At the DFT (r2SCAN) level, Ca$_{6}$As$_{2}$Se$_{3}$ in C2/m shows a mean atomic volume of 29.5 Å³/atom.

At the DFT (r2SCAN) level, the (210) surface plane of YPtGe in Pnma shows an electron work function of 3.78 eV.

According to r²SCAN+rVV10, SnSi$_{9}$ in I-4m2 has a heat of formation of 0.06 eV atom⁻¹.

At the r²SCAN+rVV10 level, Hg$_{2}$SnSe$_{4}$ in I-4 shows a bulk modulus of 35 GPa.

At the DFT (r2SCAN) level, SnGe$_{2}$Si in Pna2$_{1}$ shows a mean atomic volume of 24.6 Å³/atom.

According to DFT (PBEsol), ScRe$_{4}$Si$_{2}$ in P4$_{2}$/mnm has a heat of formation of -0.46 eV atom⁻¹.

According to DFT (PBEsol), Ti$_{5}$TaAlSnO in Pmn2$_{1}$ has a heat of formation of -0.84 eV atom⁻¹.

According to r²SCAN+U, VO in Cmcm has a mean atomic volume of 10.0 Å³/atom. As measured, VO (Fm-3m) has a volume of 8.74 Å³/atom (diffraction).

At the DFT (PBEsol) level, the (110) surface plane of ScTi$_{2}$Ru$_{4}$Bi in I4/mmm shows a γ$_{surf}$ of 1.96 J m⁻².

According to r²SCAN+U+rVV10, (VO)2(SO4)2·H2O in P-1 has a heat of formation of -1.73 eV atom⁻¹.

At the DFT (PBEsol) level, BaLaPd$_{4}$GeSi$_{3}$ in P4/nmm shows a mass density of 7.39 g/cm³ and a DOS at E$_{F}$ of 0.50 per eV per atom.

According to DFT (r2SCAN), Zn2Mn2GaRhO8 in P43212 has a mass density of 6.02 g/cm³, an energy above the convex hull of competing phases of 29 meV per atom and an atomisation energy per atom of 4.65 eV atom⁻¹.